With HSE, we obtain for PdAuIn<sub>2</sub> (space group P-3m1) (+3% biaxial strain in the (0001) plane, other dimensions held) a calculated band-gap energy of 0.0 eV.
Calculations on Ti<sub>2</sub>Ru<sub>3</sub>P<sub>2</sub> (space group R3m) with r²SCAN yield a calculated band-gap energy of 0.5 eV.
Calculations on Zn<sub>6</sub>S<sub>5</sub>Se (space group P3m1) with B3PW91 yield a calculated band-gap energy of 3.1 eV.
Calculations on TaSi<sub>2</sub> (space group Fddd) with optB88-vdW yield a calculated band-gap energy of 0.0 eV. As measured, TaSi2 (P6422) has a band gap of 0 eV (a metal, no gap).
With evGW0@PBEsol, we obtain for Mg<sub>2</sub>In<sub>3</sub>AlO<sub>8</sub> (space group R-3m) a calculated band-gap energy of 4.1 eV.
Calculations on MgBi<sub>2</sub>HfO<sub>6</sub> (space group R3) with r2SCAN+D3(BJ)-ATM yield a calculated band-gap energy of 3.5 eV.
With r²SCAN, we obtain for AgZn<sub>2</sub>GaSe<sub>4</sub> (space group I-42m) (+2.4% uniaxial strain along [110]) a calculated band-gap energy of 1.2 eV.
Calculations on Zr<sub>5</sub>Nb<sub>3</sub>Pd<sub>2</sub> (space group Amm2) with LDA yield a calculated band-gap energy of 0.0 eV.
With HSE, we obtain for PbSn<sub>2</sub>ZnTe<sub>4</sub> (space group C2/m) (on the lattice of CdSn2ZnTe4) a calculated band-gap energy of 0.0 eV.
Calculations on Th<sub>2</sub>As<sub>2</sub>Se (space group P-3m1) with M06-2X yield a calculated band-gap energy of 2.5 eV.
Calculations on CaCuAl (space group P4/nmm) (on the lattice of CaPtAl) with WC yield a calculated band-gap energy of 0.0 eV.
With TASK, we obtain for Sn4Zn2SeTe5 (space group P3m1) a calculated band-gap energy of 0.0 eV.
With GGA-PBEsol, we obtain for Ba2N2Te (space group C2/m) a calculated band-gap energy of 0.0 eV.
Calculations on normal spinel Zn<sub>2</sub>SnO<sub>4</sub> (space group Fd-3m) (on the lattice of Zn2PbO4) with r²SCAN yield a calculated band-gap energy of 1.0 eV.
With r2SCAN+rVV10, we obtain for NbS (space group P-6m2) (-1% biaxial strain in the (10-10) plane) a calculated band-gap energy of 0.0 eV.
Calculations on ordered AlP<sub>0.25</sub>As<sub>0.75</sub> (space group P3m1) (on the lattice of Ga4PAs3) with HSE yield a calculated band-gap energy of 2.4 eV.
Calculations on CdHgBi2As2 (space group Pm) with GGA-PBEsol yield a calculated band-gap energy of 0.0 eV.
Calculations on AlB<sub>2</sub>N<sub>3</sub> (space group Imm2) (+1% biaxial strain in the (010) plane) with TASK yield a calculated band-gap energy of 4.4 eV.
With HSE, we obtain for Hg<sub>2</sub>Zn<sub>3</sub>S<sub>3</sub>Te<sub>2</sub> (space group R3m) a calculated band-gap energy of 0.0 eV.
With HISS, we obtain for ZnS (space group Pmmn) a calculated band-gap energy of 3.8 eV. Experimentally, ZnS (phase not stated) has a band gap of 3.6 eV (bulk).
With r2SCAN+D3(BJ), we obtain for Ba<sub>3</sub>La<sub>4</sub>O<sub>9</sub> (space group R32) a calculated band-gap energy of 3.4 eV.
With HSE06+D3(BJ), we obtain for AuAlS<sub>2</sub> (space group Pccm) a calculated band-gap energy of 2.2 eV.
Calculations on ordered In<sub>0.2</sub>Ga<sub>0.8</sub>P (space group I-4m2) with HSEsol yield a calculated band-gap energy of 2.1 eV.
Calculations on ordered HgSe<sub>0.8</sub>Te<sub>0.2</sub> (space group R3m) with Hartree-Fock yield a calculated band-gap energy of 4.8 eV.